Calculated properties

Task: estimate the PBEsol result for Ta2Co2AlAs (I-42d, No. 122).
Answer: average volume per atom 15.2 A^3/atom

Task: estimate the PET-OMAD-S+D3(BJ) (machine-learned potential) result for Sr2GeO4 (Fddd) (+1.6% uniaxial strain along [100]).
Answer: average volume per atom 15.6 A^3/atom

Task: estimate the r2SCAN+D4 result for C14H20CuF12N2O2 (P2/c, No. 13).
Answer: average volume per atom 9.6 A^3/atom
Measurements on C14H20CuF12N2O2 (P2/c) find a volume of 10.31 Å³/atom (295 K, diffraction).

Task: estimate the r2SCAN+D3(BJ) result for CaSbSe3 (R-3, No. 148).
Answer: average volume per atom 29.8 A^3/atom

Task: estimate the mBEEF result for ScRuC2 (P4/nmm, No. 129).
Answer: average volume per atom 11.6 A^3/atom

Q: What does LDA give for C2N2Se (Cmce) (at 6 GPa)?
A: The average volume per atom is 14.7 A^3/atom.
Experimentally, C2N2Se (Pbca) at ambient pressure has a volume of 20.38 Å³/atom (diffraction).

Task: estimate the PBEsol result for CsPdO6Br (P312, No. 149) ((11-20)-plane biaxial strain: +2.25%).
Answer: average volume per atom 16.9 A^3/atom

Q: What does PBEsol give for TaNbWRu3 (P4mm, No. 99)?
A: The average volume per atom is 15.3 A^3/atom.

Q: What does rVV10 give for C6N6O3 (P2_1, No. 4) (P = 2 GPa)?
A: The average volume per atom is 11.4 A^3/atom.

Task: estimate the PBEsol result for TaRu2 (P6422) (at 6 GPa).
Answer: average volume per atom 14.7 A^3/atom

Task: estimate the PBEsol result for HfTiSi (P4/nmm).
Answer: average volume per atom 17.2 A^3/atom

Task: estimate the PET-OMAD-S (machine-learned potential) result for MgZn5O6 (C222, No. 21).
Answer: average volume per atom 11.8 A^3/atom

Task: estimate the r²SCAN result for Y3IrCuNiAl3 (P-62c, No. 190).
Answer: average volume per atom 18.9 A^3/atom

Q: What does PBEsol give for Ca4HgPb2 (R-3m, No. 166)?
A: The average volume per atom is 31.1 A^3/atom.

Q: What does PBEsol give for Pt2Ge2TeSe (P2_1, No. 4) (-2% strain applied along the [010] axis)?
A: The average volume per atom is 19.1 A^3/atom.

Task: estimate the r2SCAN+D3(BJ) result for Ga3AlTeSe3 (P3m1) (at 3 GPa).
Answer: average volume per atom 24.1 A^3/atom